DFT results

In the lab, bulk GaP (zinc-blende, F-43m) shows a band gap of 2.3 eV (indirect).
Task: estimate the PBEsol result for the (110) face of gallium(III) phosphide (film 11.6 angstroms in thickness).
Answer: calculated bandgap 1.02 eV

Experiment gives Sb2Te3 (R-3m) a band gap of 0.3 eV (300 K).
Task: estimate the revPBE+D3 result for Sb2Te3 (space group R-3m) (remark: doubtful: so small a gap may close between the k-points).
Answer: calculated bandgap 0.05 eV

Q: What does PBE give for monoclinic Sn3Si (space group Cm, No. 8)?
A: The calculated bandgap is 0.00 eV.

When SnO (P4/nmm) is measured, the optical gap is 4.2 eV (nanostructure, 1 layer, electron energy-loss onset).
Task: estimate the r2SCAN+rVV10 result for a nanosheet of orthorhombic stannous oxide (space group Pmn21, No. 31) (4-layer).
Answer: calculated bandgap 1.92 eV

Measurements on bulk SnSe2 (CdI2 type (C6), P-3m1) find a band gap of 1.0 eV (indirect).
Q: What does RPBE+D3 give for a sheet of 4H-SnSe2 (space group P63mc) (3 layers)?
A: The calculated bandgap is 0.66 eV.

Q: What does PW91 give for HfZrSe4 (space group Pc)?
A: The calculated bandgap is 0.71 eV.

Q: What does HSE06 give for orthorhombic CdInAlO4 (space group Imma, No. 74)?
A: The calculated bandgap is 3.04 eV.

In the lab, bulk Bi2Te1.5S1.5 (alloy, R-3m) shows a band gap of 0.2 eV (ARPES at 10-80 K).
Q: What does LDA give for the (010) surface of Bi4S3Te3 (space group Cm) (8.4 Å film)?
A: The calculated bandgap is 0.84 eV.

Measurements on bulk Au (Fm-3m) find a band gap of 0 eV (a metal, no gap).
Task: estimate the revPBE result for the (001) face of cubic gold (space group Im-3m, No. 229) (film 8.3 angstroms in thickness).
Answer: calculated bandgap 0.00 eV

Task: estimate the PBE0 result for In4AlP3As2 (space group Cm).
Answer: calculated bandgap 2.08 eV

Task: estimate the PBE0 result for the (11-20) face of rhombohedral InGaMgO4 (space group R3m, No. 160) (film 5.0 angstroms in thickness).
Answer: calculated bandgap 3.86 eV

In the lab, bulk SiC (β, sphalerite, F-43m) shows a band gap of 2.3 eV (298 K).
Task: estimate the PBE+D3 result for the (110) surface of 3C-SiC (space group F-43m) (10.8 Å film, hydrogen-capped).
Answer: calculated bandgap 1.82 eV

Q: What does PBEsol give for CdSiCS (space group P3m1)?
A: The calculated bandgap is 0.55 eV.

Task: estimate the PBEsol result for hexagonal Hf3Rh3SiGe2 (space group P-6, No. 174).
Answer: calculated bandgap 0.00 eV

Q: What does LDA give for the (001) face of orthorhombic TaNb2Al9 (space group Immm, No. 71) (film 17.2 angstroms in thickness)?
A: The calculated bandgap is 0.00 eV.

Task: estimate the PBEsol+D3 result for triclinic Li2Al2Si3GeO12 (space group P1, No. 1).
Answer: calculated bandgap 4.47 eV

Task: estimate the HSE06 result for a sheet of SnGeBi2Sb2Te8.
Answer: calculated bandgap 0.90 eV

As measured, bulk AlN (2H, P63mc) has a band gap of 6.2 eV (direct).
Task: estimate the HSE06 result for the (11-20) face of aluminum nitride (film 7.8 angstroms in thickness).
Answer: calculated bandgap 3.89 eV

In experiments on bulk LaCu2Si2 (ThCr2Si2 type, I4/mmm), the band gap is 0 eV (a metal, no gap).
Task: estimate the PBE result for the (100) face of tetragonal LaCu2Si2 (space group I4/mmm, No. 139) (film 4.1 angstroms in thickness).
Answer: calculated bandgap 0.00 eV

Experimentally, ZnSe0.5Te0.5 (alloy, F-43m) has a band gap of 2.3 eV.
Task: estimate the HSE06 result for Zn2SeTe (space group R3m).
Answer: calculated bandgap 1.52 eV

Q: What does PBEsol give for the (010) face of monoclinic HfZr2N3 (space group C2/m, No. 12) (film 4.8 angstroms in thickness)?
A: The calculated bandgap is 0.00 eV.

Experiment gives bulk CuCl (F-43m) a band gap of 3.5 eV (direct).
Task: estimate the HSE06 result for a sheet of CuCl (space group P42/ncm) (2 layers).
Answer: calculated bandgap 3.87 eV

Task: estimate the LDA result for the (11-20) face of hexagonal CrMo3C2N2 (space group P-6m2, No. 187) (film 5.6 angstroms in thickness) (remark: doubtful).
Answer: calculated bandgap 0.00 eV

Q: What does HSE06@PBE give for the (100) face of tetragonal In2GaP3 (space group I-4m2, No. 119) (film 4.0 angstroms in thickness)?
A: The calculated bandgap is 2.27 eV.